* HfZrN2 in C2/m, (010) surface, 8.1 Å film: GGA-PBE electronic density of states near the Fermi level (within about 0.2 eV) 0.581 states/eV per atom
* Mn3Ge(111) slab in Pm-3m, No. 221, d_slab = 10.4 Å: GGA-PBEsol electron work function 4.74 eV
* alpha-PbO2-type GeO2 in Pbcn, (100) surface, 4.3 Å film: HSE06@PBE CBM depth below vacuum 5.81 eV
* low quartz (SiO2), (0001) surface plane, d_slab = 12.7 Å: GGA-PBEsol computed min. direct gap 3.836 eV; vs expt.: bulk SiO2 (P42/mnm): optical gap = 8.75 eV (single crystal, 290 K, optical absorption threshold)
* Ti3TaSi4 in Pmmm, No. 47: GGA-PBE electronic density of states near the Fermi level (within about 0.4 eV) 0.609 states/eV per atom
* Li2IrGa in F-43m, Zn substituting for Ga, 1 in 8: GGA-PBEsol electronic density of states near the Fermi level (within about 0.4 eV) 0.281 states/eV per atom
* BP, two-dimensional structure: GGA-PBE ionisation energy 5.13 eV
* TiVO4 in Cmmm, No. 65: r²SCAN total magnetic moment per atom 0.17 μB/atom
* TiHf2C3(010) slab in Cmmm, No. 65, d_slab = 6.8 Å: GGA-PBE (remark: doubtful: it includes the strain energy of another functional's geometry) surface formation energy 1.85 J m-2
* Li2AsPSe4 in P1: GGA-PBE average electron effective mass 0.34 m_e
* AlGaMn2(110) slab in Pmmm, No. 47, d_slab = 10.9 Å: GGA-PBE max. atomic spin moment ms 2.939 Bohr magnetons
* GeSb2Te4 in R3m, No. 160, two-dimensional structure, 1 monolayer: HSE06 (remark: doubtful: the step to a band edge, which was taken from another method's bands, may not hold here) computed min. direct gap 0.710 eV
* orthorhombic BaSi2, nitrogen dopant on a silicon site (site 3 of 3), site fraction 1/16: SevenNet-0 (machine-learned potential) substitution energy E_sub 0.18 eV
* trigonal Se in P3221, No. 154, substitutional antimony, x_Sb = 1.85%: PBE+D3(BJ) a-axis length 4.103 Å, c 5.104 Å, avg. dopant–NN distance (2 neighbors) 2.646 Å, relative variation of the volume per atom 1.415 %
* Ni4ZrSrP4 in C2/m, No. 12, neutral nickel antisite on the phosphorus site (site 1 of 2), 30-atom host supercell, chemical potentials taken from the elemental phases: GGA-PBE (remark: doubtful: it includes the strain energy of another functional's geometry) defect formation energy 1.46 eV
* CdCl2(001) slab in Pnnm, No. 58, d_slab = 9.7 Å: rSCAN (remark: doubtful: it includes the strain energy of another functional's geometry) surface formation energy 0.39 J m-2
* Ga6TeSe3S2 in Cm, No. 8, two-dimensional structure, 3-layer: r2SCAN+rVV10 (remark: doubtful) ionisation energy 5.94 eV
* WVO4 in Pc, No. 7: WC electronic density of states near the Fermi level (within about 0.4 eV) 0.431 states/eV per atom, spin polarization P close to the Fermi level 11.67 %, max. atomic spin moment ms 1.305 Bohr magnetons
* CuAu-ordered Ga2AsP: GGA-PBEsol formation energy referenced to the F-43m phases of GaP and GaAs 6.942 meV/atom
* PbGe2SiO8 in C2, No. 5: HSE06@PBE computed energy of the lowest unoccupied state relative to the highest occupied state 3.259 eV
* ε-InSe in P-6m2, No. 187, two-dimensional structure, 2-layer: LDA ionisation energy 5.71 eV
* anti-Ruddlesden–Popper Ca4As2O(100) slab in I4/mmm, No. 139, d_slab = 9.0 Å: HSE06 ionisation energy 3.23 eV
* Ca6SiCO2 in Fm-3m, No. 225: MACE-MPA-0 (machine-learned potential) (remark: doubtful: the cell and its end members may not have kept one structure) formation energy referenced to the Pm-3m phases of Ca3SiO and Ca3CO -5.546 meV/atom
* GaCuS2 in P4/mmm, No. 123: GGA-PBEsol electronic density of states near the Fermi level (within about 0.4 eV) 0.359 states/eV per atom
* MgO: GGA-PBE volume 9.6 A^3/atom; vs expt.: volume = 9.34 Å³/atom (diffraction)
* SnCdGe2O7 in C2, No. 5: MACE-MPA-0 (machine-learned potential) volume 13.4 A^3/atom
* TiAl in P-6m2, (11-20) surface, 8.5 Å film: GGA-PBEsol electron work function 3.43 eV
* Si2CGe in P3m1, (11-20) surface, 8.5 Å film: GGA-PBEsol (remark: doubtful) electronic density of states near the Fermi level (within about 0.2 eV) 0.173 states/eV per atom
* MoSeTe in P-6m2, No. 187, arsenic dopant on a selenium site, x_As = 25%: MS2 (remark: doubtful) total magnetization of the cell 0.255 Bohr magnetons, max. atomic spin moment ms 0.148 Bohr magnetons
* Y3SiF5 in P-62m, No. 189, neutral yttrium vacancy, 27-atom host supercell, chemical potentials taken from the elemental phases: GGA-PBEsol defect formation energy 2.02 eV
* Ta2BaO6(100) slab in Pbam, No. 55, d_slab = 6.1 Å: GGA-PBEsol surface formation energy 0.88 J m-2
* LiO4I in I41/a, No. 88, two-dimensional structure, 1 monolayer: PBE0@PBE ionisation energy 10.21 eV